| Formula | Symmetry | System | Functional | Remark | Result | expt. |
|---|---|---|---|---|---|---|
| Au3AgIn5 | I-4m2 | - | r2SCAN | - | spectral reflectance at 589 nm 69.30 %; index of refraction n for 589 nm light 2.148; imaginary part of the refractive index at 589 nm 4.251; imaginary part of the refractive index at 193 nm 1.562 | - |
| PtCoGa | C2/m | - | LDA | doubtful: it includes the strain energy of another functional's geometry | E_form -0.32 eV atom⁻¹ | - |
| Ti6C5S | C2/m | - | HSE06 | - | computed electronic band gap 0.00 eV | - |
| LaAgZn2 | Fm-3m | - | PBEsol+SOC | - | density of states within about 0.2 eV of the Fermi energy 0.389 states/eV per atom; mean Fermi velocity ⟨vF⟩ 4.659 10⁵ m/s; Voigt–Reuss–Hill shear modulus 18.05 GPa; E_VRH 50.08 GPa; stiffness matrix element C11 100.9 GPa; stiffness matrix element C12 61.06 GPa | - |
| double perovskite Sr2YSbO6 | - | under 8 GPa | PBEsol | - | me* 0.53 m₀ | - |
| TaMoRh8 | Cmmm | -1% equibiaxial strain in (001) | r2SCAN | - | a-axis length 3.816 Å; lattice parameter b 19.02 Å; c-axis length 3.897 Å; D_calc 12.91 g/cm3; avg. NN distance rNN 2.677 Å; minimum distance from Rh to its nearest neighbors 2.628 Å | - |
| Y3Ni2MnAl3 | P-62m | -0.75% equibiaxial strain in (0001) | MACE-MPA-0 (machine-learned potential) | - | mean atomic volume 18.9 Å³/atom | - |
| Mo3Ru3Ga2 | R3m | +3% equibiaxial strain in (0001) | PET-MAD-S 1.6 (machine-learned potential) | - | elastic strain energy 30.97 meV/atom; average in-plane normal stress (+ tensile, − compressive) 11.31 GPa | - |
| Co2AlGa2 | P-3m1 | - | r2SCAN+rVV10 | - | mean atomic volume 13.2 Å³/atom | - |
| C3H12BN | R3m | - | HSE06+D3(BJ) | - | computed direct gap Eg,dir 8.112 eV | - |
| Pb2SBr2 | R-3m | - | BEEF-vdW | - | computed electronic band gap 1.73 eV | - |
| FeCoPtNi | P2/m | - | LDA | - | magnetic moment 1.32 μ_B/atom | Fe0.25Co0.25Ni0.25Pt0.25 (alloy, Fm-3m): saturation moment per atom = 1.456 μB (50 K, isothermal magnetization curve) |
| Ni4Sn3In | Cm | - | WC | - | mean atomic volume 16.8 Å³/atom | - |
| BaCa2Ag3O6 | C2/m | - | PBEsol | - | mean atomic volume 14.3 Å³/atom | - |
| Sc6NiZn5 | Immm | - | SG4 | - | computed electronic band gap 0.00 eV | - |
| V2Mn3CoGe2 | R3m | - | HSE06 | doubtful | computed direct gap Eg,dir 1.204 eV | - |
| Co2PdSe4 | P-1 | P-1-type ordering | MACE-MPA-0 (machine-learned potential) | - | mean atomic volume 18.0 Å³/atom | - |
| LiH2I | P2_1/m | - | LDA | doubtful | hole effective mass (harmonic mean over directions) 0.739 m₀ | - |
| LaCuZnGe2 | I-4m2 | - | r2SCAN | - | density of states within about 0.2 eV of the Fermi energy 0.363 states/eV per atom | - |
| MnF3 | C2/c | FM configuration | vdW-DF-cx+U | doubtful: it relaxed to a cell whose proportions differ from the given one's by over 8% | largest local magnetic moment (spin contribution) 3.904 Bohr magnetons | MnF3 (monoclinic, C2/c): ordered moment = 4 μB (for Mn, 4.2 K) |
| Zr3GeP | Cmcm | - | PET-OMAD-S (machine-learned potential) | - | E_form -1.05 eV atom⁻¹ | - |
| Ba2SrY3Ag3Al3 | Imm2 | - | BLYP | - | density of states within about 0.4 eV of the Fermi energy 0.747 states/eV per atom | - |
| BiN9 | R-3 | - | HSE06+D3 | - | D_calc 3.803 g/cm3; avg. NN distance rNN 1.275 Å; a-axis length 7.151 Å; c-axis length 19.82 Å; mean bond length between the Bi site and its 3 nearest neighbours 2.294 Å | - |
| Cd4S2SeTe | P3m1 | -1% strain applied along the [0001] axis | Stillinger-Weber (force field) | without LO-TO splitting | highest-frequency Γ mode without LO–TO splitting 363 1/cm | - |
| Ca3ZnO | Pm-3m | -1% equibiaxial strain in (110) | AM05 | - | mean atomic volume 21.4 Å³/atom | - |
| TiCoGe | P-62m | -0.8% strain applied along the [0001] axis | r2SCAN | - | magnetic moment 0.16 μ_B/atom | - |
| HfSTe | P2_1/m | - | r2SCAN+rVV10 | - | shortest Hf nearest-neighbor distance 2.525 Å | - |
| Sc5Rh4Pd | P4/mmm | - | PBEsol | - | E_form -0.99 eV atom⁻¹ | - |
| ScPd6Sb | P4/mmm | -1.2% equibiaxial strain in (100) | SevenNet-l3i5 (machine-learned potential) | - | elastic strain energy 3.616 meV/atom; average in-plane normal stress (+ tensile, − compressive) -2.951 GPa | - |
| Mo5Fe | C2/m | - | PBEsol | - | magnetic moment 0.39 μ_B/atom | - |
| Al6Te2Se3S | P3m1 | -1% biaxial strain in the (0001) plane | TM | - | hole effective mass (harmonic mean over directions) 0.329 m₀ | - |
| Lu2C2N4O | C2/c | -0.5% equibiaxial strain in (001) | HSE06 | - | computed electronic band gap 4.93 eV | - |